At the RPBE level, the (11-20) surface plane of InGaSb2 [P3m1, No. 156] (6.7 Å thick film) shows a computed band gap of 0.54 eV. When bulk Ga0.5In0.5Sb (alloy, F-43m) is measured, the band gap is 0.43 eV.
According to WC, galena (PbS) [Fm-3m] has a computed band gap of 0.32 eV. Measurements on it find a band gap of 0.41 eV (cubic, 298 K).
According to LDA, the (10-10) surface plane of MgCdZnTe3 [P63mc, No. 186] (7.7 Å thick film) has a computed band gap of 1.63 eV.
At the HSE06+D3(BJ) level, the (11-20) surface plane of rhombohedral Al4C3 [R-3m, No. 166] (8.3 Å thick film) shows a computed band gap of 1.68 eV. In experiments on bulk Al4C3 (R-3m), the band gap is 3.0 eV (approximate value).
According to HSEsol, the (11-20) surface of CdHgSSe [R3m] (8.4 Å film) has a computed band gap of 1.89 eV.
At the MS2 level, GeSiO4 [P21, No. 4] shows a computed band gap of 4.96 eV.
According to r²SCAN, Hf2TiSiO8 [I-4m2] has a computed band gap of 4.38 eV.
At the r²SCAN+SOC level, the (10-10) surface plane of TiMoN2 [P-3m1, No. 164] (12.3 Å thick film) shows a computed band gap of 0.00 eV.
According to HSE06, a (001) film of CaO (about 14 Å thick) has a computed band gap of 3.97 eV.
At the PBEsol level, the (11-20) surface plane of CrMnTe2 [R3m, No. 160] (4.4 Å thick film) shows a computed band gap of 0.00 eV.
At the HSE06@PBE level, the (10-10) surface plane of Ga5AlN6 [P31m, No. 157] (9.5 Å thick film) shows a computed band gap of 3.27 eV.
At the HSE06@PBE level, the (100) surface plane of Li2GeO3 [Cmc21, No. 36] (4.8 Å thick film) shows a computed band gap of 5.48 eV. In the lab, bulk Li2GeO3 (Cmc21) shows an optical gap of 6.0 eV.
According to HSEsol, a two-dimensional crystal of Sb4Se3S3 has a computed band gap of 1.54 eV.
According to r²SCAN, the (100) surface plane of Al5P4As [Imm2, No. 44] (7.8 Å thick film) has a computed band gap of 1.75 eV.
At the LDA+U level, CuSn3O4 [P4mm, No. 99] shows a computed band gap of 0.00 eV.
At the PBE+D3 level, the (10-10) surface of 4H-SiC [P63mc] (8.0 Å film, hydrogen-capped) shows a computed band gap of 2.78 eV. As measured, bulk SiC (4H, P63mc) has a band gap of 3.2 eV (indirect).